| formula | space group | system | functional | remark | result | experiment |
|---|---|---|---|---|---|---|
| Zn4S3Se | Amm2 | - | PET-OMAD-S (machine-learned potential) | - | volume per atom 20.0 Å3/atom | - |
| lutetium niobate | No. 13 | - | MACE-MPA-0 (machine-learned potential) | - | volume per atom 12.1 Å3/atom | - |
| HfSn₂SiO₈ | No. 65 | phosphorus on the oxygen site (PO) (next to 1 Si), 1 in every 16 substituted | GGA-PBEsol | - | a 6.696 Å; cell parameter along the b axis 6.505 Å; unit cell dimension c 6.338 Å; mean distance between the dopant and the closest atom 2.263 Å; volumetric strain based on volume per atom 3.892 % | - |
| ZrMoN₂ | No. 187 | - | MACE-MPA-0 (machine-learned potential) | doubtful: it relaxed to a cell whose proportions differ from the given one's by over 8% | compression modulus 222 GPa | - |
| AgAl₃ | No. 123 | silicon on the aluminum site (SiAl) (next to 4 Ag and 8 Al), 16.7% Si doping, -1% biaxial strain in the (001) plane | GGA-PBE | - | DOS near E_F (about ±0.4 eV) 0.361 states/eV per atom | - |
| (110)-oriented MnNiAl₂ surface | No. 123 | 4.0 Å slab | r²SCAN | - | DOS near E_F (about ±0.2 eV) 0.528 states/eV per atom; spin polarization near the Fermi level -5.07 %; largest single-site spin moment (m_max) 3.950 μ_B | - |
| Re2RuPtSi2 | Pmn21 | (100) surface, 7.9 Å film | GGA-PBE | - | vacuum work function 5.10 eV | - |
| Re2C | P63/mmc | Ag substituting for Re, 1 in 16 | GGA-PBEsol | - | substitution energy 4.46 eV | - |
| Tl₂PbSnTe₄ | - | slab model of the (100) surface, thickness ≈ 7 Å, indexed as {0001} in the underlying hexagonal cell, Cs substituted for the outermost Tl | GGA-PBEsol | - | vacuum work function 1.56 eV | - |
| Nb4CN2 | I-4m2 | - | GGA-PBEsol | - | a 4.379 Å; unit cell dimension c 8.694 Å | - |
| ScTaN2O | Cmmm | - | HSEsol | - | calculated VBM–CBM gap 2.45 eV | - |
| Ag₂CuSn | No. 31 | - | GGA-PBEsol | - | volume per atom 16.8 Å3/atom | - |
| (112̄0)-oriented TaNbC surface | No. 156 | 7.8 Å slab | GGA-PBE | - | vacuum work function 3.49 eV | - |
| gallium(III) nitride | - | slab model of the (101̄0) surface, film thickness ~8 Å | LDA | - | EA 4.41 eV | - |
| In₄Ga₂P₃Sb₃ | No. 5 | - | LDA | - | formation enthalpy -0.17 eV per atom | - |
| (100)-oriented La₂NiS₄ surface | No. 139 | 11.7 Å slab | GGA-PBE | - | vacuum work function 5.07 eV | - |
| TiVC2 | P4/mmm | (110) surface, 12.6 Å film | LDA | - | vacuum work function 4.30 eV | - |
| rutile germania | - | - | HSE06@PBE | - | calculated width of the largest electronic gap close to E_F 3.412 eV; calculated energy gap between occupied and unoccupied states 3.412 eV | band gap 4.68 eV (rutile, 10 K, optical absorption) |
| GeSb₂Se₄ | No. 160 | - | rev-vdW-DF2 | doubtful: the gap is so narrow that the bands may be inverted | harmonic mean of the directional hole effective masses 0.176 m_0 | - |
| titanium aluminum carbide 312 MAX phase | - | phosphorus on the carbon site (PC), x_P = 25% | GGA-PBE | - | a 3.129 Å; unit cell dimension c 19.25 Å; doped-site bond distance d_avg, averaged over the 6 nearest neighbours 2.436 Å; volumetric strain based on volume per atom 6.531 % | - |
| silicon carbide | No. 160 | ε_biaxial = -1%, strain plane (111) | GGA-PBE | - | a 3.065 Å; unit cell dimension c 7.601 Å | - |
| PbMgSeTe | No. 160 | neutral antisite tellurium on the lead sublattice (TePb), 28-atom cell, μ_i = μ_i(pure element) | GGA-PBEsol | - | formation energy E_f 1.89 eV | - |
| GeSiCSn | P3m1 | (11-20) surface, 7.4 Å film | GGA-PBEsol | - | calculated minimum direct band gap 0.267 eV | - |
| rubidium sulphide | - | slab model of the (111) surface, thickness ≈ 9 Å, Na substituted for the outermost Rb | WC | - | calculated VBM–CBM gap 1.69 eV | - |
| (110)-oriented cubic zinc(II) selenide surface | - | 10.0 Å slab | GGA-PBEsol | - | EA 3.87 eV | electron affinity 4.12 eV ((110) face, photoemission ionisation energy minus band gap) |
| NbSi2C3 | P3m1 | (11-20) surface, 4.7 Å film | GGA-PBEsol | - | vacuum work function 4.45 eV | - |
| Hf2ZrTa3N6 | P3m1 | neutral Hf-on-Ta antisite (site 1 of 3), 48-atom cell, from the pure elements | GGA-PBEsol | - | formation energy E_f -1.07 eV | - |
| In₃Ga₅As₈ | No. 8 | - | HSE03 | - | calculated VBM–CBM gap 0.66 eV | - |
| GaBP₂ | No. 160 | biaxially strained by +1% in the (0001) plane ({111} in cubic notation) | WC | - | calculated width of the largest electronic gap close to E_F 0.546 eV; calculated energy gap between occupied and unoccupied states 0.546 eV | - |
| (112̄0)-oriented Al₂NP surface | No. 156 | 5.2 Å slab | GGA-PBEsol | - | IP 5.41 eV | - |
| CoCu₂ | No. 225 | - | GGA-PBE | - | volume per atom 14.1 Å3/atom | - |
| (110)-oriented magnesium germanium phosphide surface | No. 122 | 4.1 Å slab | SCAN | doubtful: it includes the strain energy of another functional's geometry | E_surf 0.70 J m-2 | - |